Calculated properties

With GGA-PBEsol, we obtain for Ti3MoPt (space group Cmcm, orthorhombic) a cell volume per atom of 15 Å³/atom.

With MACE-MPA-0 (machine-learned potential), we obtain for Fe5B2Ga (space group I4/mcm, tetragonal) a cell volume per atom of 10 Å³/atom.

Calculations on BaAl2Po4 (space group I422, tetragonal) with BEEF-vdW yield a cell volume per atom of 40 Å³/atom.

With GGA-PBEsol, we obtain for Zr2VCo2Cu (space group C2/m, monoclinic) a cell volume per atom of 14 Å³/atom.

With GGA-PBEsol, we obtain for Fe4Rh5Zn (space group P4/mmm, tetragonal) a cell volume per atom of 13 Å³/atom.

Calculations on Zr3Te (space group P4/mmm, tetragonal) with r2SCAN+D3(BJ)-ATM yield a cell volume per atom of 22 Å³/atom.

With r²SCAN, we obtain for Li3Ag6Au2 (space group C2/m) a cell volume per atom of 17 Å³/atom.

Calculations on NaInP (space group P-1, triclinic) with r²SCAN yield a cell volume per atom of 25 Å³/atom.

With PET-OMat-S (machine-learned potential), we obtain for HfTa3WC5 (space group I4mm, tetragonal) a cell volume per atom of 11 Å³/atom.

With r²SCAN, we obtain for lead monoxide (space group P2_12_12_1, orthorhombic) a cell volume per atom of 20 Å³/atom. Experiment gives PbO (P4/nmm) a volume of 19.63 Å³/atom (78 K, diffraction).

With r²SCAN, we obtain for IrCu7 (space group Pmmm) a cell volume per atom of 12 Å³/atom.